First-principles data

Cs2NaInBr4 [P2/m]
functional: hybrid DFT (HSE06)
computed minimum direct energy gap: 3.68 eV
computed band gap in the presence of spin-orbit coupling: 3.43 eV

Pu2PON [P3m1]
functional: hybrid DFT (HSE06)
computed minimum direct energy gap: 0.48 eV

MoV2CrO6 [R3, no. 146]
functional: hybrid DFT (HSE06)
computed minimum direct energy gap: 2.34 eV

AlAs [P42/mnm, no. 136]
functional: hybrid DFT (HSE06)
computed minimum direct energy gap: 2.28 eV
computed band gap in the presence of spin-orbit coupling: 2.00 eV
experiment: AlAs (F-43m): band gap 2.15 eV (300 K); AlAs (zincblende, F-43m): smallest direct gap 3.03 eV (300 K, excitonic gap, high impurity content, photoluminescence)

Cr3Na3GeSe8 [R-3m, no. 166]
functional: DFT (r2SCAN)
computed minimum direct energy gap: 0.39 eV

SnGe3S4 [Pm, no. 6]
functional: hybrid DFT (HSE06)
computed minimum direct energy gap: 1.78 eV
computed band gap in the presence of spin-orbit coupling: 1.47 eV
computed E_g^dir (with SOC): 1.77 eV
experiment: Ge0.75Sn0.25S (Pnma): smallest direct gap 1.43 eV (nanostructure, diffuse reflectance), band gap 1.4 eV (nanostructure, diffuse reflectance)

AlInBa2Te5 [Cmc21, no. 36]
functional: r²SCAN+rVV10
computed minimum direct energy gap: 1.04 eV
computed band gap in the presence of spin-orbit coupling: 0.80 eV

AmGaO3 [P63/mmc, no. 194]
functional: hybrid DFT (HSE06)
computed minimum direct energy gap: 2.07 eV